Crystal & Space group & Case & Theory & Remark & Result & expt. \\
\hline
NaCl-type gallium nitride & - & - & r2SCAN+D4 & - & volume 9.3 Å³/atom & GaN (P63mc): volume = 11.52 Å³/atom (diffraction) \\
ordered Mg$_{0.5}$Zn$_{0.5}$O & P4/nmm, #129 & at p = 3 GPa & revPBE0 & - & calculated band gap 4.69 eV & Mg0.5Zn0.5O (alloy): band gap = 4.5 eV (film) \\
Bi2O2Se & I4/mmm & -1% uniaxial strain along [100] & GAM & - & calculated band gap 0.20 eV & - \\
RbCdIrBr$_{5}$Cl & P1, #1 & - & LAK & doubtful: it includes the strain energy of another functional's geometry & formation energy -1.19 eV/atom & - \\
ordered MgZn$_{0.5}$Cd$_{0.5}$PtO$_{4}$ & Imm2, #44 & - & DFT-HSE06 & - & lattice constant a 6.027 Å; lattice constant b 6.189 Å; lattice constant c 8.677 Å; density 7.640 g/cm³; mean distance to the nearest neighbour 2.003 Å & - \\
YGa2AlN4 & I-4 & on the lattice of ScGa2AlN4 & DFT-PBEsol & without LO-TO splitting & highest zone-center phonon frequency 695 cm-1 & - \\
Ti4Co2Al5Ga & I4/mmm & - & PET-OMat-S (machine-learned potential) & - & formation energy -0.48 eV/atom & - \\
zinc hexafluorostannate (ZnSnF$_{6}$) & R$\bar{3}$, #148 & - & DFT-HSE06 & - & formation energy -2.18 eV/atom & - \\
lutetium orthovanadate (LuVO$_{4}$) & P2/c, #13 & - & DFT-PBEsol & - & volume 10.8 Å³/atom & LuVO4 (I41/amd): volume = 12.80 Å³/atom (298 K, diffraction) \\
AsSeBr & P2$_{1}$/m, #11 & - & r2SCAN+D3(BJ) & - & lowest optical phonon at the zone centre (negative if imaginary) 45.02 cm⁻¹ & - \\
yttrium orthoaluminate perovskite & - & - & MACE-MPA-0+D3(BJ) (machine-learned potential) & - & highest zone-centre vibration of the computed cell 731.9 cm⁻¹ & - \\
KSrTlCl$_{6}$ & P312, #149 & - & r2SCAN+D4 & - & calculated smallest direct gap 2.918 eV & - \\